Task: estimate the HISS result for C6 Ge3 Ta2 Ti1 (P3m1).
Answer: cell volume per atom 12.7 Å^3/atom

Task: estimate the r²SCAN result for Ni1 P1 V6 (Pm-3).
Answer: cell volume per atom 12.4 Å^3/atom

Q: What does r²SCAN give for NiCu6 (C2/m) (+0.75% uniaxial strain along [010])?
A: The cell volume per atom is 11.3 Å^3/atom.

Q: What does r²SCAN give for Sr2HfTiO6 (P4/mmm)?
A: The cell volume per atom is 13.0 Å^3/atom.

Task: estimate the GGA-PBEsol result for Cu4 Ir1 Ni3 (I4/mmm) (at a pressure of 15 GPa).
Answer: cell volume per atom 10.7 Å^3/atom

Q: What does r²SCAN give for Pt6 Sn1 Ta1 (P4/mmm) (-1.5% (001) biaxial strain)?
A: The cell volume per atom is 15.8 Å^3/atom.

Task: estimate the PET-OMat-S (machine-learned potential) result for molybdenum diphosphide (C2/m) (+2.4% uniaxial deformation along [001]).
Answer: cell volume per atom 14.9 Å^3/atom

Q: What does MACE-MPA-0 (machine-learned potential) give for Ca4Rh2Au2CN (I4/mmm)?
A: The cell volume per atom is 19.8 Å^3/atom.

Task: estimate the HSE result for cubic perovskite potassium tantalum oxide.
Answer: cell volume per atom 12.7 Å^3/atom
In experiments on it, the volume is 12.69 Å³/atom (298 K, diffraction).

Q: What does GGA-PBEsol give for Br6 Cd1 Si1 (R-3)?
A: The cell volume per atom is 26.4 Å^3/atom.

Q: What does GGA-PBEsol give for D019 WCo3 (P63/mmc) (spins ferromagnetic)?
A: The cell volume per atom is 11.1 Å^3/atom.
In experiments on WCo3 (P63/mmc), the volume is 11.69 Å³/atom (diffraction).

Q: What does SOGGA give for Au1 Cd2 In1 Se4 (Cm)?
A: The cell volume per atom is 27.2 Å^3/atom.

Q: What does DFT-LDA give for S1 Se1 Si1 (Pmm2)?
A: The cell volume per atom is 21.5 Å^3/atom.

Task: estimate the HISS result for Cr7Ge (Pm-3).
Answer: cell volume per atom 11.3 Å^3/atom

Q: What does r2SCAN+rVV10 give for Al1 As1 Ga5 N5 (P3m1)?
A: The cell volume per atom is 12.8 Å^3/atom.

Q: What does HSE give for Hf3 Sn1 (P6$_{3}$/mmc)?
A: The cell volume per atom is 21.6 Å^3/atom.